Calculated properties

Crystal, Space group, measured, Theory, ΔEf [eV/atom]
LiLuPt2, "Fm-3m, cubic", -, PBE, -0.92
Ba2HoRuO6, "Fm-3m, cubic", -, r2SCAN, -2.78
Ba3SrB8O16, P2, -, r2SCAN, -2.89
Na2AgTaSe4, "P-42m, tetragonal", -, r2SCAN+rVV10, -0.85
Ag3BO3, R32, -, r2SCAN, -0.97
RbBi2F7, "P1, triclinic", -, r2SCAN, -2.69
Sc5Pt3, "P63/mcm, hexagonal", -, r2SCAN, -1.09
ScTi3Mn2Fe6, "P3m1, trigonal", -, r2SCAN, -0.16
La3Pt3Bi4, "I-43d, cubic", -, r2SCAN+rVV10, -1.03
Rb3CuSnO5, "P21/m, monoclinic", -, r2SCAN+rVV10, -1.53
BaAuRuO5, "Cmcm, orthorhombic", -, r2SCAN, -1.48
ScCo3BeB, "P6/mmm, hexagonal", -, PBE, -0.43
Sc3OsC4, "Immm, orthorhombic", -, r2SCAN, -0.55
Ni2VGa, Fm-3m, -, r2SCAN, -0.30
KHCl2, "P63/mmc, hexagonal", -, rev-vdW-DF2, -1.25
Mg3V2O5, "P21/m, monoclinic", -, r2SCAN, -2.67
AuGaI4, "I-4, tetragonal", -, HSE06, -0.44
ScCoSn, I4/mmm, -, r2SCAN, -0.43
In3TaS4, "I-43m, cubic", -, r2SCAN, -0.67
CsCoF4, Cmcm, -, r2SCAN+U, -2.48
FeS2O6F2, "P-1, triclinic", -, r2SCAN+U, -1.72
MgPt2Cd, "P4/mmm, tetragonal", -, r2SCAN, -0.66
patronite vanadium tetrasulfide, "C2/c, monoclinic", -, r2SCAN+D4, -0.67
Rh13Cu2, "I4/mmm, tetragonal", -, r2SCAN, 0.03
Mn3CoN, "P-4m2, tetragonal", -, PBE, -0.13
RbNaFe2O4, "Ama2, orthorhombic", -, PBE, -1.46
silica, "C2221, orthorhombic", "SiO2 (P3221): formation enthalpy = -910.6 kJ/mol (298.15 K, CODATA key value)", r2SCAN0, -3.09
La2MnSiO6, "R-3, rhombohedral", -, r2SCAN+U, -3.27
Hf4Os7Sb6, "Im-3m, cubic", -, PBE, -0.05
Pb3WO6, "P1, triclinic", -, r2SCAN, -1.72
PtGaAl, "P4/nmm, tetragonal", -, r2SCAN, -0.81
(As4S6)(AsCl3)(SCl4), P1, -, r2SCAN+D4, -0.30